Crystal; Space group; Case; Method; Remark; Result; experimental value
Pt12Y3K2Rb; P-3m1, no. 164; -; r2SCAN; -; "mass density 13.15 g/cm^3; decomposition energy (negative if stable) 25 meV atom⁻¹; E_coh 5.36 eV per atom; DOS(EF) 0.60 per eV per atom"; -
InMoNbB2; Cmcm, no. 63; -; r2SCAN+rVV10; -; V/N 14 Å3/atom; -
Ru2Sr7O12; Pbam, no. 55; -; PBEsol; -; E_f -2.3 eV per atom; -
YLaI2Cl4; R32, no. 155; -; HSE06; -; calculated E_gap 4.6 eV; -
Al4Rh3Fe; P4/mmm, no. 123; -; r2SCAN; the magnetic order is undecided; net magnetic moment μ 0.1 Bohr magnetons per atom; -
HfBa2O4; I4/mmm, no. 139; -; r2SCAN+rVV10; -; "mass density 7.42 g/cm^3; decomposition energy (negative if stable) -9 meV atom⁻¹; E_coh 6.71 eV per atom"; -
CoTe3; P21/c; (10-2) surface, no spin; r2SCAN+rVV10; -; E_vac − EF 4.6 eV; -
omeiite (OsAs2); Pnnm, no. 58; -; an optimally tuned hybrid (PBE-based); -; "tuned SR EXX fraction 7.0 %; second central moment of the Wannier function used in the tuning procedure 2.75 Å²"; -
Al3Pd12Ta; P4/mmm, no. 123; -; r2SCAN; -; "elastic shear modulus 70 GPa; elastic modulus (E) 186 GPa"; -
rhombohedral DyOF; -; (0001) face; r2SCAN; 4f levels left out; VBM depth below vacuum 6.7 eV; -
Ba2CaZrH2O4; P4/mbm; -; r2SCAN; -; "elastic shear modulus 55 GPa; elastic modulus (E) 137 GPa"; -
V2O5; I4/m, no. 87; -; r2SCAN; -; E_f -2.4 eV per atom; V2O5 (Pmmn): formation enthalpy -1551 kJ/mol (powder, 298 K, standard enthalpy quoted from the CRC Handbook)
CaCeHfPN5; Fmmm; -; r2SCAN; -; V/N 12 Å3/atom; -
AgSmCaBaO5; Pmc21, no. 26; -; r2SCAN; 4f moments left out; net magnetic moment μ 0.0 Bohr magnetons per atom; -
Be3ZnTe4; P3m1, no. 156; -; r2SCAN; -; E_f -0.5 eV per atom; -
Ba3Sn2(BO3)3Br; C2221; -; r2SCAN+rVV10; -; "mass density 5.09 g/cm^3; decomposition energy (negative if stable) 46 meV atom⁻¹; E_coh 5.91 eV per atom"; -
NH4Cd2F5; P21/m; -; r2SCAN+rVV10; -; "mass density 4.67 g/cm^3; E_coh 3.49 eV per atom"; -
Ca4H5(NH)(NH2); C2/m; -; r2SCAN; -; "mass density 1.99 g/cm^3; decomposition energy (negative if stable) 68 meV atom⁻¹; E_coh 3.27 eV per atom"; -
Ni4GeB; Pnma, no. 62; -; r2SCAN; -; "elastic shear modulus 67 GPa; elastic modulus (E) 182 GPa"; -
Ti2Hf2N3; R-3m, no. 166; dilute O solute; r2SCAN; -; "enthalpy of solution of O substituting for N -4.59 eV; N-site substitutional solution enthalpy of O at solute saturation 0.93 eV; ΔV per O-for-N substitution 0.0 Å^3"; -
Ni7GeN; Pmma, no. 51; -; r2SCAN; -; "mass density 8.60 g/cm^3; decomposition energy (negative if stable) 94 meV atom⁻¹; E_coh 4.60 eV per atom; DOS(EF) 0.73 per eV per atom"; -
Cd2CuPt2Ni9Ta6; P4mm, no. 99; -; r2SCAN; -; "mass density 13.33 g/cm^3; decomposition energy (negative if stable) 46 meV atom⁻¹; E_coh 5.66 eV per atom; DOS(EF) 0.41 per eV per atom"; -
NbCuTlRbOTe3; P21/c, no. 14; -; HSE06; -; calculated E_gap 1.9 eV; -
Pt3InGa5; Imm2; (101) surface; r2SCAN; -; specific surface energy 0.9 J m⁻²; -
Sn2PbZr2Y3; Cmcm, no. 63; (001) face; r2SCAN; -; E_vac − EF 3.3 eV; -
Hf2Au3NaO6; C2/m, no. 12; -; r2SCAN; -; E_f -2.1 eV per atom; -
As2S9; R32; -; r2SCAN; -; V/N 37 Å3/atom; -
Co2IrPd6Pt; P4/mmm; -; r2SCAN; -; "elastic shear modulus 75 GPa; elastic modulus (E) 201 GPa"; -
cubic MoSrO3; -; -; r2SCAN; -; calculated E_gap 0.0 eV; -
YLaSe3; Pnma, no. 62; (111) face; r2SCAN+rVV10; -; specific surface energy 0.9 J m⁻²; -
Y5TaN6; P63/mmc; -; r2SCAN; -; "mass density 7.17 g/cm^3; decomposition energy (negative if stable) 58 meV atom⁻¹; E_coh 6.58 eV per atom; DOS(EF) 0.06 per eV per atom"; -
Ta2TiN3; P-62m, no. 189; dilute Cu solute; PBEsol; -; "enthalpy of dissolution per Cu atom 1.40 eV; solution energy of Cu referenced to its chemical potential at saturation 1.40 eV; Cu-induced volume change per dopant atom 1.4 Å^3; heat of solution at saturation minus that from the element 0.00 eV"; -